| Formula | Space group | Method | Remark | Result | experimental value |
|---|---|---|---|---|---|
| orthorhombic RhPdSn | No. 62 | r2SCAN meta-GGA | - | interband ε2 (0.5 eV) 47; interband ε2 (0.75 eV) 37; interband ε2 (1 eV) 37; interband ε2 (1.25 eV) 34; interband ε2 (1.5 eV) 25; interband ε2 (2 eV) 17 | - |
| cubic MgIrCuSn | No. 216 | r2SCAN meta-GGA | - | electrons per atom (filled shells, Sn 5p) 3.3; band centre from the Fermi level (filled shells, Sn 5p) -4.37 eV | - |
| NiZrS2 | Pnma | r2SCAN meta-GGA | - | colour CIELAB (L*) 68; colour CIELAB (a*) 3; colour CIELAB (b*) 2; colour CIELAB (C*) 4 | - |
| tetragonal SrFeCoGe2 | No. 119 | r2SCAN meta-GGA | - | net magnetic moment 0.0 μB/atom | - |
| Cr4Mn2Ga3N3 | C2/c | r2SCAN meta-GGA | - | net magnetic moment 0.0 μB/atom | - |
| MgGa2Sn | P4/mmm | r2SCAN meta-GGA | - | volume 21 Å³/atom | - |
| YCoGe3 | I4mm | r2SCAN meta-GGA | - | electrons per atom (filled shells, Y 4d) 2.1; band centre from the Fermi level (filled shells, Y 4d) -3.32 eV; electrons per atom (filled shells, Co 3d) 8.0; band centre from the Fermi level (filled shells, Co 3d) -2.12 eV; electrons per atom (filled shells, Ge 4s) 1.4; band centre from the Fermi level (filled shells, Ge 4s) -8.88 eV | - |
| monoclinic Sn2VF6 | No. 12 | r2SCAN+U+rVV10 | - | electron mass within layers 0.88 m_e; electron density of states mass 0.94 m_e; effective density of conduction states at 300 K 2.3e+19 per cm³; distance to the next conduction band of its spin 0.43 eV; hole mass 9.2 m_e; hole mass within layers 7.7 m_e | - |
| monoclinic LuCrO2 | No. 13 | r2SCAN+U | - | electron density of states mass 1.3 m_e; effective density of conduction states at 300 K 3.7e+19 per cm³; distance to the next conduction band of its spin 0.42 eV; hole mass 0.85 m_e; hole density of states mass 1.1 m_e; effective density of valence states at 300 K 2.8e+19 per cm³ | - |
| MnPdPt2 | P4/mmm | r2SCAN meta-GGA | - | log moment slope with log volume 0.53; hydrostatic bulk modulus 201 GPa | - |
| tetragonal Tb2Ni2In | No. 127 | r2SCAN meta-GGA | - | interband ε2 (0.5 eV) 82; interband ε2 (0.75 eV) 59; interband ε2 (1 eV) 34; interband ε2 (1.25 eV) 29; interband ε2 (1.5 eV) 23; interband ε2 (2 eV) 18 | - |
| tetragonal K8BaSe6 | No. 121 | r2SCAN+rVV10 | - | electrons per atom (filled shells, K 3p) 6.0; band centre from the Fermi level (filled shells, K 3p) -13.56 eV; electrons per atom (filled shells, Ba 5p) 6.0; band centre from the Fermi level (filled shells, Ba 5p) -12.31 eV; electrons per atom (filled shells, Se 4p) 5.2; band centre from the Fermi level (filled shells, Se 4p) -0.88 eV | - |
| orthorhombic LaNi4Pt | No. 65 | r2SCAN meta-GGA | - | net spin moment (with spin-orbit coupling) 1.78 μB per formula unit | - |
| orthorhombic La3Ni3Ge2 | No. 63 | r2SCAN meta-GGA | - | field gradient Vzz (Ge) -2.22 ×10²¹ V/m²; field gradient's asymmetry (Ge) 0.38; quadrupole coupling size (Ge) 10.5 MHz; highest NQR line (Ge) 1.73 MHz | - |
| monoclinic Yb3Ga4Ge6 | No. 12 | r2SCAN meta-GGA | - | volume 21 Å³/atom | volume = 21.07 Å³/atom (diffraction) |
| triclinic IrAg2Sn8 | No. 2 | r2SCAN meta-GGA | - | nearest neighbours (Ir–Sn) 2.71 Å; nearest neighbours (Ag–Sn) 2.79 Å | - |
| tetragonal Ti4Pd4Au | No. 139 | r2SCAN meta-GGA | - | absorption of a small sphere in water (400 to 700 nm) 11 μm²/μm³; absorption of a small sphere in water (700 to 1350 nm) 4.6 μm²/μm³ | - |
| orthorhombic C4H8ClLiO2 | No. 19 | r2SCAN+rVV10 | - | electrons per atom (filled shells, H 1s) 0.7; band centre from the valence band top (filled shells, H 1s) -4.95 eV; electrons per atom (filled shells, C 2p) 2.7; band centre from the valence band top (filled shells, C 2p) -5.12 eV; electrons per atom (filled shells, O 2p) 4.5; band centre from the valence band top (filled shells, O 2p) -3.90 eV | - |
| tetragonal Ti2IrIn | No. 123 | r2SCAN meta-GGA | - | field gradient Vzz (Ti) 1.23 ×10²¹ V/m²; field gradient's asymmetry (Ti) 0.00; quadrupole coupling size (Ti) 7.35 MHz; highest NQR line (Ti) 1.57 MHz; field gradient Vzz (In) -10.8 ×10²¹ V/m²; field gradient's asymmetry (In) 0.00 | - |
| monoclinic C7H4CdN4O3 | No. 14 | r2SCAN+rVV10 | - | mean Bader charge (Cd) 1.35 e; mean Bader charge (C) 1.02 e; mean Bader charge (O) -1.26 e; mean Bader charge (N) -1.31 e; mean Bader charge (H) 0.12 e | - |
| monoclinic Fr3Mn2Cl8 | No. 12 | r2SCAN+U+rVV10 | - | plasma frequency 0.79 eV; rms Fermi velocity 1.25 ×10⁵ m/s; resistivity times mean free path 106 ×10⁻¹⁶ Ω m²; lowest plasma frequency 0.25 eV; highest plasma frequency 1.12 eV; resistivity times mean free path along best axis 59.1 ×10⁻¹⁶ Ω m² | - |
| monoclinic Y2PtGe2 | No. 12 | r2SCAN meta-GGA | metallic, and in good metals electrons carry most of the heat | bulk over shear modulus 1.87; longitudinal sound speed 4.62 km/s; transverse sound speed 2.58 km/s; mean sound speed 2.88 km/s; Debye temperature 311 K; minimum lattice thermal conductivity 0.72 W/(m K) | - |
| orthorhombic ScTi2Al3 | No. 74 | r2SCAN meta-GGA | - | bulk modulus 101 GPa | - |
| monoclinic SbP | No. 12 | r2SCAN+rVV10 | - | bulk modulus 35 GPa | - |
| hexagonal Sr3RuN3 | No. 176 | r2SCAN meta-GGA | - | electrons outside the atoms per formula unit 0.24 | - |
| monoclinic La4CuO7 | No. 12 | r2SCAN meta-GGA | - | mean field temperature 455 K; Curie Weiss temperature -342 K; magnon bandwidth 490 meV; fastest magnon speed 300 km/s | - |
| triclinic TlMnPdCl6 | No. 1 | r2SCAN+U+rVV10 | - | calculated band gap 0.5 eV | - |
| cubic Fr2KYbF6 | No. 225 | HSE06 hybrid DFT | - | calculated least direct gap 6.79 eV | - |
| orthorhombic Ni5Zn3 | No. 65 | r2SCAN meta-GGA | - | plasma frequency 4.48 eV; rms Fermi velocity 3.72 ×10⁵ m/s; resistivity times mean free path 11.0 ×10⁻¹⁶ Ω m²; lowest plasma frequency 3.99 eV; highest plasma frequency 5.07 eV; resistivity times mean free path along best axis 9.09 ×10⁻¹⁶ Ω m² | - |
| tetragonal ZrPd2Pt | No. 123 | r2SCAN meta-GGA | - | shear modulus 93.3 GPa; Young's modulus 243 GPa; Poisson ratio 0.30; density 12.9 g/cm³; hydrostatic bulk modulus 205 GPa; universal anisotropy index 0.25 | - |
| Hf6NiSn2 | P-62m | r2SCAN meta-GGA | - | wavelength (dip in reflectance) 430 nm; reflectance (dip in reflectance) 42 % | - |
| monoclinic Pd8SnP2 | No. 12 | r2SCAN meta-GGA | - | electrons per atom (filled shells, Pd 4d) 9.2; band centre from the Fermi level (filled shells, Pd 4d) -3.26 eV; electrons per atom (filled shells, Sn 5s) 1.4; band centre from the Fermi level (filled shells, Sn 5s) -8.19 eV; electrons per atom (filled shells, Sn 5p) 2.6; band centre from the Fermi level (filled shells, Sn 5p) -3.88 eV | - |